Calculated properties

According to DFT (r2SCAN), Nb2B3 (Cmcm) (remark: doubtful: it includes the strain energy of another functional's geometry) has a formation energy of -0.8 eV/atom. At the DFT (r2SCAN) level, GaAlAgS3Br (Cm) ((1,1) superlattice) shows an electron effective mass of 0.25 m_e. At the SevenNet-0 (machine-learned potential) level, the titanium gallium oxide Ti2GaO (P6_3/mmc) shows a formation energy of -1.4 eV/atom. At the hybrid DFT (HSE06) level, Hf2CSe (R3m) shows a formation energy of -1.3 eV/atom. According to DFT (LDA), Ti2TaNbC3 (Cm) (1 + 1 superlattice) has a calculated band gap of 0.0 eV. At the DFT (r2SCAN) level, Nb2CrIr (P4/mmm) shows a density of states within about 0.4 eV of the Fermi level of 0.692 states/eV per atom. According to DFT (r2SCAN), ZnAuAgGeTe4 (I-4) ((1,1) superlattice) has a formation energy of -0.2 eV/atom. At the r²SCAN+SOC level, AlZnAuCuSc4 (P3m1) ((3,3) superlattice) shows a density of states within about 0.4 eV of the Fermi level of 0.709 states/eV per atom. At the BEEF-vdW level, the Co-Pd-Ni compound CoPdNi2 (R-3m) shows a density of states within about 0.4 eV of the Fermi level of 1.303 states/eV per atom, a spin polarisation near the Fermi level of -67.08 % and a largest spin moment on one atom of 1.809 μB. At the hybrid DFT (HSE06) level, the sodium strontium calcium antimonide Na2SrCaSb2 (P-4m2) ((3,3) superlattice) shows a calculated band gap of 2.2 eV. According to DFT (LDA), the ytterbium nickel platinum arsenide YbNiPtAs2 (Cmme) ((1,1) superlattice) (remark: doubtful) has a density of states within about 0.4 eV of the Fermi level of 0.486 states/eV per atom. At the DFT-PBEsol level, the Ta-Au compound Ta3Au (P4/mmm) shows a volume of 17 Å³/atom. In experiments on Ta3Au (Pm-3n), the volume is 17.78 Å³/atom (diffraction). At the MS-B86bl level, the Cu-Al compound Cu2Al (Pnma) (remark: doubtful: it includes the strain energy of another functional's geometry) shows a formation energy of -0.2 eV/atom. As measured, Cu2Al (phase not stated) has a formation enthalpy of -16.5 kcal/mol, or -0.239 eV/atom (298 K). At the rev-vdW-DF2 level, SrAt2 (P-3m1) shows a formation energy of -1.7 eV/atom. At the DFT-PBEsol level, AuAgSr2Ba2O4F2 (Cm) ((2,2) superlattice) shows a bulk modulus of 50 GPa. At the DFT-PBEsol level, CdMgRbCsSb2 (Pmm2) ((1,1) superlattice) shows a bulk modulus of 20 GPa. According to r²SCAN+rVV10, the Sr-Ca-Co-Ga compound SrCaCo4Ga4 (F222) ((1,1) superlattice) has a volume of 17 Å³/atom. At the DFT-PBEsol level, AlGaTe2 (P4/nmm) (2 + 2 superlattice) shows a formation energy of -0.2 eV/atom. According to MACE-MPA-0 (machine-learned potential), Sn2Ge2SeSTe2 (Pc) ((2,2) superlattice) has a bulk modulus of 31 GPa. At the optB88-vdW level, the Hf-Cr compound HfCr2 (Fd-3m) shows a volume of 15 Å³/atom. According to DFT (LDA), the cadmium mercury ruthenium phosphide CdHgRu4P2 (Amm2) ((1,1) superlattice) has a density of states within about 0.4 eV of the Fermi level of 0.690 states/eV per atom. According to DFT (r2SCAN), KCsCAs2 (Cm) ((1,1) superlattice) (remark: doubtful) has a hole mass (harmonic mean over directions) of 1.228 m_e. According to r²SCAN+D3(BJ), Ag2Mg2AsP (P4mm) ((3,3) superlattice) has a volume of 18 Å³/atom. At the DFT-PBEsol level, the W-Rh-Ni compound WRh2Ni (Amm2) shows a highest zone-centre vibration of the computed cell of 279.9 cm⁻¹. According to vdW-DF, eta carbide (Fe2C) (remark: doubtful: it includes the strain energy of another functional's geometry) has a formation energy of 0.1 eV/atom. Measurements on Fe2C (phase not stated) find a formation enthalpy of 20.6 kJ/mol, or 0.0712 eV/atom (298 K). According to DFT-PBEsol, the palladium boride Pd2B (I4/mcm) has a volume of 12 Å³/atom. Experiment gives Pd2B (Pnnm) a volume of 12.47 Å³/atom (diffraction). According to AM05, Mo2SiP (Pmc21) (1 + 1 superlattice) (remark: doubtful: it includes the strain energy of another functional's geometry) has a formation energy of -0.5 eV/atom. At the PET-OMat-S (machine-learned potential) level, the Ca-La-Zn-Al compound Ca2La2Zn2Al (R-3m) ((2,2) superlattice) shows a volume of 29 Å³/atom. At the PET-OMAD-S (machine-learned potential) level, the strontium cadmium indium silicide Sr4CdInSi2 (Pmm2) ((1,1) superlattice) shows a formation energy of -0.4 eV/atom. According to HSE12, TaTeS3 (Ama2) has a calculated band gap of 0.0 eV. According to rSCAN, the cesium sodium zinc arsenide CsNaZn2As2 (P4mm) (remark: doubtful: it includes the strain energy of another functional's geometry) has a formation energy of -0.5 eV/atom. At the rev-vdW-DF2 level, a free-standing 2D crystal of ordered InSe0.5S0.5 (remark: doubtful) shows an electron affinity of 4.7 eV.